First-principles data

## MnAl2O4 spinel [Fd-3m]
MS2 results
mean atomic volume: 9.8 Å^3/atom

## BiO(IO3) [Pca21]
PBE results
mean atomic volume: 15.6 Å^3/atom
experimental value: volume 14.96 Å³/atom (296 K, diffraction)

## TlAgTe2 [I-4m2]
r2SCAN results
mean atomic volume: 29.9 Å^3/atom
experimental value: volume 29.23 Å³/atom (diffraction)

## rhombohedral B4C
HSEsol results
mean atomic volume: 7.2 Å^3/atom

## Pb7Bi4Se13 [C2/m]
revPBE+D3 results
remark: D3 may have made this false
mean atomic volume: 29.1 Å^3/atom
experimental value: volume 28.80 Å³/atom (300 K, diffraction)

## hcp Zn
PBE0 results
mean atomic volume: 15.2 Å^3/atom
experimental value: volume 15.21 Å³/atom (diffraction)

## Ag4V2O7 [Pbca]
BLYP results
remark: it relaxed far from the starting structure
mean atomic volume: 18.9 Å^3/atom

## HgCdSBr [Cmmm]
optB86b-vdW results
mean atomic volume: 27.1 Å^3/atom

## rutile NiF2
optB88-vdW results
mean atomic volume: 11.3 Å^3/atom
experimental value: volume 11.11 Å³/atom (diffraction)

## K2FeGe3Se8 [P21]
r²SCAN+rVV10 results
mean atomic volume: 28.2 Å^3/atom
experimental value: volume 28.22 Å³/atom (153 K, diffraction)

## γ-TiAl [P4/mmm]
PBE+D3 results
mean atomic volume: 15.5 Å^3/atom

## bcc Ta
r2SCAN results
mean atomic volume: 18.0 Å^3/atom
experimental value: volume 18.01 Å³/atom (diffraction)

## Li2Pt3B [P4332]
vdW-DF2 results
mean atomic volume: 14.4 Å^3/atom
experimental value: volume 12.84 Å³/atom (diffraction)

## AgNbO3 [Pbcm]
vdW-DF2 results
mean atomic volume: 13.3 Å^3/atom
experimental value: volume 12.15 Å³/atom (292 K, diffraction)

## beta-K3AlF6 [I4/m]
PET-OMATPES (a learned potential that was trained on r²SCAN), at its own relaxed structure and not DFT's results
mean atomic volume: 15.0 Å^3/atom

## YbFe2O4 [R-3m]
r²SCAN+U results
mean atomic volume: 12.4 Å^3/atom
experimental value: volume 12.33 Å³/atom (diffraction)